Within r2SCAN, spinel Sn3N4 in Fd-3m is found to have a bulk modulus B of 187 GPa. In experiments on Sn3N4 (Fd-3m), the bulk modulus is 158 GPa (powder, high-pressure X-ray diffraction in argon).

ilmenite potassium metaantimonate (temperature: 300) was studied in Boltzmann equation in PET-MAD, on a structure that the potential relaxed and DFT didn't, where its Tr(κL)/3 at 300 K (BTE, ML interatomic potential) equals 6.08 W/m·K, its highest principal lattice thermal conductivity at 300 K from the Peierls–Boltzmann equation with a machine-learned force field equals 7.54 W/m·K, its smallest eigenvalue of κ_lat (ML potential, phonon BTE, T = 300 K) equals 3.16 W/m·K, its ratio of largest to smallest principal lattice thermal conductivity at 300 K from the phonon Boltzmann equation with a machine-learnt potential equals 2.38, its average isotopically pure lattice thermal conductivity at 300 K (BTE, machine-learning potential) equals 6.11 W/m·K and its average phonon linewidth as a percentage of frequency at 300 K from a BTE calculation with a machine learning potential (MLP) equals 1.67 %.

Within HSE06, CuAlGeSiAs4 in No. 7 is found to have a calculated Eg^dir of 1.24 eV, a calculated density of 4.70 g/cm³ and a ΔE vs. competing phases of 11 meV per atom.

Within r2SCAN, with a core hole, L12 Pd3Pt in Pm-3m (element: Pt) is found to have a mean Pt 4f7/2 core-level binding energy from core-hole calculations of 70.71 eV and a range of Pt 4f7/2 core-level binding energies across sites of 0.00 eV.